Crystal & Symmetry & System & Method & Remark & Result & expt. \\
\hline
strontium copper silver arsenide (Sr$_3$CuAg$_2$As$_3$) & No. 155 & - & DFT (PBEsol) & - & E$_{form}$ -0.77 eV atom⁻¹ & - \\
hafnium ruthenium zinc germanide (HfRu$_4$Zn$_2$Ge) & No. 123 & - & HSEsol & - & average DOS within approximately ±0.2 eV of the Fermi level 0.642 states/eV per atom & - \\
ScGe$_2$SbSe$_4$S & No. 8 & - & r²SCAN+rVV10 & - & E$_{form}$ -0.69 eV atom⁻¹ & - \\
Ag$_2$AsS$_3$ & No. 44 & biaxially strained by -3% in the (100) plane & DFT (r2SCAN) & without LO-TO splitting & top zone-centre optical mode 384 1/cm & - \\
Sr$_2$Ag$_4$AlPbGe$_2$ & No. 5 & - & vdW-DF3-opt2 & - & average DOS within approximately ±0.4 eV of the Fermi level 0.362 states/eV per atom & - \\
Ca$_2$ZnO$_2$ClBr & No. 107 & - & SevenNet-l3i5+D3(BJ) (machine-learned potential) & - & G$_H$ 32.36 GPa; Hill Young's modulus E$_H$ 81.48 GPa; second-order elastic constant C$_{11}$ 140.1 GPa; second-order elastic constant C$_{12}$ 78.09 GPa; second-order elastic constant C$_{13}$ 29.31 GPa; second-order elastic constant C$_{33}$ 49.79 GPa & - \\
cadmium mercury sulfide (CdHgS$_2$) & No. 156 & periodic 4/4 multilayer & DFT (r2SCAN) & - & V/N 25.7 Å³/atom & - \\
intermetallic TiW$_5$ & No. 164 & - & DFT (LDA) & - & average DOS within approximately ±0.2 eV of the Fermi level 0.452 states/eV per atom & - \\
intermetallic Ta$_2$V$_3$ & No. 69 & under 4 GPa pressure & DFT (r2SCAN) & - & lowest Γ-point phonon frequency excluding acoustic modes (imaginary reported as negative) 57.99 1/cm & - \\
mercury tin bismuth antimonide (HgSnBiSb) & No. 24 & - & DFT (r2SCAN) & - & ρ 7.371 g/cm^3; average nearest-neighbour interatomic distance 2.849 angstrom; a 6.584 angstrom; unit-cell parameter b 6.713 angstrom; c-axis length 13.25 angstrom; Sb-site bond length averaged over the 4 nearest neighbours 2.834 angstrom & - \\
TaNb$_3$BC$_3$ & No. 8 & - & N12 & doubtful: the cell and its end members may not have kept one structure & alloy formation enthalpy from the Cm parent compounds TaNb$_3$B$_4$ and TaNb$_3$C$_4$ 461.4 meV/atom & - \\
BaTiN2 & P4/nmm & - & PBEsol+SOC & doubtful & reciprocal of the direction-averaged inverse hole effective mass 0.873 m₀ & - \\
intermetallic Y$_2$AgCu$_3$ & No. 99 & - & DFT (r2SCAN) & - & average DOS within approximately ±0.2 eV of the Fermi level 0.382 states/eV per atom; unscreened plasma energy averaged over polarisation directions 4.343 eV; basal-plane Drude plasma energy ħω_p 4.715 eV; ħω_p,c 3.482 eV; direction-averaged ρλ 16.10 10⁻¹⁶ Ω m²; ρλ perpendicular to the c-axis 13.77 10⁻¹⁶ Ω m² & - \\
intermetallic MgHfCu$_2$ & No. 123 & - & DFT (r2SCAN) & - & ρ 8.434 g/cm^3; average nearest-neighbour interatomic distance 2.747 angstrom; a 3.184 angstrom; c-axis length 6.406 angstrom; Hf-site bond length averaged over the 8 nearest neighbours 2.731 angstrom & - \\
CaF2-type platinum dialuminide & - & - & WC & doubtful & average DOS within approximately ±0.4 eV of the Fermi level 0.348 states/eV per atom & - \\
Al$_4$BiAsSb$_2$ & No. 160 & - & mBEEF & - & reciprocal of the direction-averaged inverse hole effective mass 0.169 m₀ & - \\
rubidium sodium barium fluoride (Rb$_2$NaBaF$_6$) & No. 225 & - & mBEEF & - & V/N 20.5 Å³/atom & - \\
Cs2PbZn2Te4 & C2/m & - & DFT (PBEsol) & - & Debye temperature from elastic wave velocities 151.7 K & - \\
2H-NbSe2 & P63/mmc & +4.5% shear strain between [1-100] and [0001] & r²SCAN+D3(BJ) & - & average nearest-neighbour interatomic distance 2.594 angstrom; smallest first-neighbour distance of selenium 2.593 angstrom; d$_{max}$ from Se to its first coordination shell 2.602 angstrom & - \\
intermetallic ScPtAu & No. 107 & - & DFT (PBEsol) & without LO-TO splitting & top zone-centre optical mode 224 1/cm & - \\
MoWSe$_2$Te$_2$ & No. 156 & - & DFT (r2SCAN) & - & theoretical electronic band gap 0.68 eV & - \\
CdGaAsS & No. 160 & (0001) plane strained biaxially by +2%, remaining dimensions unchanged & evGW0@PBEsol & - & theoretical electronic band gap 1.19 eV & - \\
Ba2CaWO6 & C2/m & +2% uniaxial strain along [001], other dimensions held & DD-r²SCANH & - & theoretical electronic band gap 5.25 eV & unstrained Ba2CaWO6 (I4/m): band gap 3.6 eV (powder, diffuse reflectance) \\
intermetallic ScTiZr$_6$Cu$_4$ & No. 107 & biaxially strained by -1.2% in the (001) plane & hybrid DFT (HSE06) & - & V/N 18.7 Å³/atom & - \\
intermetallic Nb$_2$Fe & No. 164 & in the Nb$_2$Ru lattice & HSE12s & doubtful: the cell isn't fully relaxed & average DOS within approximately ±0.2 eV of the Fermi level 0.869 states/eV per atom; spin polarization P close to the Fermi level -1.74 %; largest local spin magnetic moment μ$_{spin}$ 3.297 Bohr magnetons & - \\
Cs3TlCl4 & I4/mmm & - & DFT (r2SCAN) & - & reciprocal of the direction-averaged inverse hole effective mass 0.929 m₀; maximum phonon frequency at Γ (simulation cell) 127.0 1/cm & - \\
cadmium mercury telluride (CdHg$_3$Te$_4$) & No. 121 & under 3 GPa pressure & hybrid DFT (HSE06) & - & theoretical lowest direct band-gap energy E$_{dir}$ 0.482 eV & - \\
intermetallic PtCo$_4$Pd & No. 10 & - & hybrid DFT (HSE06) & - & average DOS within approximately ±0.2 eV of the Fermi level 0.331 states/eV per atom; spin polarization P close to the Fermi level -19.83 %; largest local spin magnetic moment μ$_{spin}$ 2.330 Bohr magnetons & - \\
β-hafnium molybdate & No. 15 & biaxially strained by -1% in the (001) plane & hybrid DFT (HSE06) & doubtful: the cell may not be fully relaxed; without LO-TO splitting & top zone-centre optical mode 1074 1/cm & - \\
Cu2InBSe4 & I-4 & - & hybrid DFT (HSE06) & - & theoretical electronic band gap 1.75 eV & - \\
T′-lanthanum cuprate & - & biaxially strained by +2% in the (001) plane & DFT (r2SCAN) & - & average DOS within approximately ±0.2 eV of the Fermi level 0.115 states/eV per atom; strain energy 11.34 meV/atom; avg. in-plane stress (+ = tension) 6.163 GPa & - \\
In$_2$Al$_2$SbAs$_3$ & No. 115 & uniaxial strain ∥ [001]: -1.5% & hybrid DFT (HSE06) & - & lowest Γ-point phonon frequency excluding acoustic modes (imaginary reported as negative) 41.51 1/cm & - \\